Simulation summary

When a sheet of BiSbSe$_{2}$Te is calculated with HSE06 hybrid DFT, the calculated E$_{g}$ (direct) is 1.655 eV. We ran GGA-PBE on orthorhombic ordered Al$_{0.75}$Ga$_{0.25}$P$_{0.5}$As$_{0.5}$ in Fmm2, #42 and found that its mean atomic volume is 22 Å^3/atom. When tetragonal CsCdSb in P4/nmm, #129 is calculated with vdW-DF-cx, the lowest q = 0 optical phonon frequency ν$_{opt}$ (minus sign if imaginary) is 32.32 1/cm. When hexagonal TaC in P6$_{3}$/mmc, #194 is calculated with GGA-PBE (remark: doubtful), the Fermi velocity averaged over the Fermi surface is 6.031 10⁵ m/s. When 2H delafossite CuAlO$_{2}$ is calculated with rev-vdW-DF2, the mean atomic volume is 10 Å^3/atom. Experiment gives it a volume of 9.99 Å³/atom (diffraction). When trigonal GeIn$_{3}$SbS$_{7}$ in P3m1, #156 is calculated with rVV10 (remark: doubtful: the gap is so narrow that the bands may be inverted), the effective mass of electrons is 0.46 mₑ. We ran PW91 on zinc-blende CdS in F-43m and found that its mean atomic volume is 26 Å^3/atom. In the lab, it shows a volume of 24.81 Å³/atom (diffraction). We ran WC on trigonal LiAg$_{2}$ in P$\bar{3}$m1, #164 and found that its DOS near E$_{F}$ (about ±0.2 eV) is 0.277 states/eV per atom and its Fermi velocity averaged over the Fermi surface is 11.25 10⁵ m/s. We ran GGA-PBE on orthorhombic NbIr in Pmma, #51 and found that its DOS near E$_{F}$ (about ±0.2 eV) is 0.977 states/eV per atom and its Fermi velocity averaged over the Fermi surface is 4.190 10⁵ m/s. We ran SevenNet-0 (machine-learned potential) on Mg2ZnO3 in I4/mmm (+1.6% uniaxial strain along [100]) and found that its energy relative to the unstrained structure is 1.639 meV atom⁻¹ and its uniaxial stress (tension positive) is 3.360 GPa. When rhombohedral SnNbH$_{4}$ in R$\bar{3}$m, #166 is calculated with GGA-PBE (remark: doubtful: it includes the strain energy of another functional's geometry), the formation energy from the elements is 0.2 eV per atom. When orthorhombic InGaAlSb$_{3}$ in Imm2, #44 is calculated with B3LYP, the calculated E$_{g}$ (direct) is 1.177 eV.